First-principles data

1. AlSiPN4 (R-3): r2SCAN volume per atom 11 A^3/atom
2. Rb2MnZr3O2F12 (Imm2), (011) surface: r2SCAN+U+rVV10 surface formation energy 0.6 J/m2
3. BiFeO3 (Cc): r2SCAN+U D_calc 7.65 g/cm³, decomposition energy (negative if stable) 8 meV per atom; vs experiment: BiFeO3 (perovskite, R3c): density 8.331 g/cm³ (from unit-cell volume)
4. TiWP4 (Cm): r2SCAN, with independent particles 365 nm k value of the film 2.18, n (film, λ = 365 nm) 4.01
5. ZrNbC2 (P-3m1): PBEsol with the coupling to phonons γ 3.79 mJ/(mol K²)
6. Ca2O (Fm-3m): HSE06 calculated smallest valence-to-conduction band separation at the same k-point 1.69 eV
7. CsCuO (Cmcm), temperature: 300: r2SCAN+U κph ∥ c (300 K, BTE, r2SCAN with Hubbard U) 2.19 W m-1 K-1
8. TaNbN2 (P6_3/mmc): r2SCAN modulus of rigidity 238 GPa, modulus of elasticity in tension 582 GPa
9. ZnNi2O3 (P-3m1): r2SCAN maximum magnetic moment on an individual atom 1.60 Bohr magnetons, magnetization 0.00 T, energy advantage of parallel spin alignment over the best alternative arrangement -90 meV per magnetic atom
10. Sn(TeO3)2 (P2_1/c): r2SCAN+rVV10 ΔEf -1.4 eV per atom
11. Sc2BC2 (I4/mmm): PBEsol modulus of rigidity 77 GPa, modulus of elasticity in tension 197 GPa
12. Sc3Ru3RhSn (R-3m): Meep, on r2SCAN wire-grid polarizer extinction ratio at 365 nm 48.8 dB, wire-grid polarizer transmittance at 365 nm 60 %
13. Zr6C2ON2 (C2/m): r2SCAN D_calc 6.83 g/cm³, decomposition energy (negative if stable) 24 meV per atom, atomisation energy per atom 7.27 eV per atom, total density of states (TDOS) at EF 0.29 per eV per atom
14. Sc4Rh3Ir (114) surface (I4/mmm): r2SCAN workfunction 4.0 eV
15. Mg2RhSi2 (10-1) surface (C2/m): r2SCAN workfunction 4.2 eV
16. HgZnSi2As4 (I-4), temperature: 300, grain: 50: Boltzmann equation in PET-MAD, on a structure that the potential relaxed and DFT didn't orientationally averaged lattice thermal conductivity κ_lat with grain-boundary scattering (d = 50 nm, T = 300 K, ML potential, BTE) 2.59 W m-1 K-1
17. Zr8S (P6_3/mcm): r2SCAN ΔEf -0.2 eV per atom
18. Cu2In2SnS5 (P1): a switching path theoretical polarization switching field 61.8 MV/cm
19. SnSeS (R3m): r2SCAN with the gap of HSE06, with independent particles largest principal value of the long-wavelength refractive index n∞ 2.83, oscillator energy in the single-oscillator model of refractive index dispersion 5.1 eV
20. alpha-PbO2-type TiO2: r2SCANh calculated band gap 3.9 eV; vs experiment: TiO2 (Pbcn): band gap 3.18 eV (powder, nanostructure, valence-loss EELS and UV-VIS diffuse reflectance)
21. α-TiO (20-1) surface (C2/m): r2SCAN surface formation energy 1.4 J/m2
22. Si11As6H6F4 (P3): r2SCAN volume per atom 19 A^3/atom
23. Ba2CdAs2 (Pm): r2SCAN volume per atom 32 A^3/atom; vs experiment: Ba2CdAs2 (Cmc21): volume 32.18 Å³/atom (150 K, diffraction)
24. LiPtIn2 (Fm-3m): r2SCAN modulus of rigidity 36 GPa, modulus of elasticity in tension 96 GPa